formula; space group; case; functional; remark; result; lab value
indium(I) selenide (In2Se); C2/m, monoclinic; (100) plane strained biaxially by +2.4%, remaining dimensions unchanged; WC; -; density of states within about 0.2 eV of the Fermi energy 0.130 states/eV per atom; -
IrCo2CuAl4; R-3m, rhombohedral; -; DFT-HSE06; -; formation energy per atom -0.51 eV atom⁻¹; -
Sr2FeCuO4; C2/m, monoclinic; -; r²SCAN+rVV10; -; max. atomic spin moment m_s 2.549 μB; -
La2Lu2In2O; I4/mmm; -; DFT-HSE06; -; computed E_g 0.00 eV; -
Rb2Na3Br5; C2/m, monoclinic; -; DFT-r2SCAN; -; formation energy per atom -1.96 eV atom⁻¹; -
BeZn5Se2Te4; P3m1, trigonal; -; GW (G₀W₀@r²SCAN); -; computed E_g 1.99 eV; -
GeBi2Se2Te2; R-3m; -; DFT (LDA); -; "arithmetic mean of the Voigt and Reuss shear moduli 21.44 GPa; Young's modulus (Voigt–Reuss–Hill average) 56.83 GPa; c11 79.43 GPa; c12 32.45 GPa; c13 47.74 GPa; c33 73.56 GPa"; -
SrBi2O4; C2/m; -; r²SCAN+D3(BJ); -; "shortest O–neighbor distance in the first coordination shell 2.015 Å; distance from O to its farthest first-shell neighbor 2.281 Å"; -
MgMoN2; P63/mmc, hexagonal; ε_[11-20] = +1%, uniaxial; DFT-r2SCAN; -; computed direct band gap 1.687 eV; -
LuInSn2; P4/nmm, tetragonal; under +3% shear between [110] and [001]; r²SCAN-L; -; computed E_g 0.00 eV; -
Hf2ZrCo3; P4/mmm, tetragonal; -; DFT (LDA); doubtful; frequency of the lowest Γ-point optical mode (negative values denote imaginary frequencies) 55.94 cm⁻¹; -
Ir2HgGa; Fm-3m, cubic; -; vdW-DF-cx; -; formation energy per atom 0.06 eV atom⁻¹; -
LaTlInAsSe4; P2/m; -; PET-MAD-S 1.6 (machine-learned potential); -; "arithmetic mean of the Voigt and Reuss shear moduli 19.95 GPa; Young's modulus (Voigt–Reuss–Hill average) 51.20 GPa; ν (Hill average) 0.283; polycrystalline longitudinal elastic wave velocity v_l 3.286 km s⁻¹; S-wave velocity of the polycrystalline material 1.808 km s⁻¹; θ_D from the mean sound velocity 195.6 K"; -
LaPtAlO6; P312, trigonal; (10-10) plane strained biaxially by -3%, remaining dimensions unchanged; MACE-MPA-0 (machine-learned potential); -; "E_strain 22.06 meV/atom; mean in-plane normal stress in the tension-positive convention -9.399 GPa"; -
Cs2CaZn2S4; C2/m, monoclinic; ε_[010] = +1%, uniaxial; SevenNet-l3i5 (machine-learned potential); -; V/N 27.8 Å³/atom; -
Ag4Cu5Al3; P3m1; -; r²SCAN+rVV10; doubtful: it includes the strain energy of another functional's geometry; formation energy per atom -0.02 eV atom⁻¹; -
MgAl2ZrO6; P-3m1, trigonal; -; rigid-ion Morse (force field); -; "arithmetic mean of the Voigt and Reuss shear moduli 66.58 GPa; Young's modulus (Voigt–Reuss–Hill average) 179.0 GPa; c11 291.4 GPa; c12 129.3 GPa; c13 173.5 GPa; c33 204.5 GPa"; -
TiSnTaS6; P3m1, trigonal; -; rVV10; -; V/N 21.1 Å³/atom; -
Sc2CoIn8; P4/mmm, tetragonal; -; DFT-r2SCAN; -; density of states within about 0.4 eV of the Fermi energy 0.421 states/eV per atom; -
MoH3F3; R3m, rhombohedral; P = 12 GPa; r²SCAN+D3(BJ); -; V/N 7.5 Å³/atom; -
PtAuPb2; P-3m1; -; PET-OMat-S (machine-learned potential); -; "c11 67.63 GPa; c12 63.88 GPa; c13 58.17 GPa; c33 111.8 GPa; c44 17.07 GPa"; -
rhombohedral Lu6UO12; -; -; PBEsol+U+D3(BJ)-ATM; -; computed direct band gap 2.770 eV; -
SnMgSSe; -; isolated sheet; DFT-HSE06; -; computed E_g 2.23 eV; -
C10H15N3O8; P1; at 2 GPa; SevenNet-l3i5+D3(BJ) (machine-learned potential); -; V/N 7.8 Å³/atom; C10H15N3O8 (P1) at ambient pressure: volume 8.78 Å³/atom (291 K, diffraction)
arsenic(III) sulfide (As2S3); P-1, triclinic; ε_[010] = +0.5%, uniaxial; sX-LDA; -; computed direct band gap 2.635 eV; unstrained As2S3 (phase not stated): smallest direct gap 2.8 eV (single crystal, absorption)
Fe6Ga2N; P4/mmm, tetragonal; -; PBEsol+SOC; -; net magnetization 1.01 μB per atom; -
rocksalt indium monotelluride; -; ε_[111] = -2.4%, uniaxial; DFT-PBEsol; -; computed E_g 0.00 eV; unstrained InTe (tetragonal TlSe-type, I4/mcm): band gap 0.4 eV (77 K, scanning tunnelling spectroscopy)
CO2-III; Cmce; at 2 GPa; r²SCAN+D4; -; computed direct band gap 8.036 eV; -
Ba2Au2HfS5; C2/m, monoclinic; -; DFT-HSE06; -; computed E_g 0.58 eV; -
CaWAs3; C2/m, monoclinic; -; DFT-PBEsol; -; formation energy per atom -0.11 eV atom⁻¹; -
LiAs3O8; C2/m, monoclinic; -; DFT-r2SCAN; -; "lattice parameter a 7.904 Å; b 5.284 Å; c 6.651 Å; density ρ 4.310 g/cm³; average distance from each atom to its closest neighbor 1.720 Å; lattice angle β of the conventional cell 93.71 °"; -
C4H8N10O8; P-1, triclinic; (010) in-plane biaxial strain of +1.6%; HSE06+BSE; -; "binding energy of the lowest zero-momentum exciton 2.206 eV; optical gap (lowest bright exciton) 2.176 eV"; -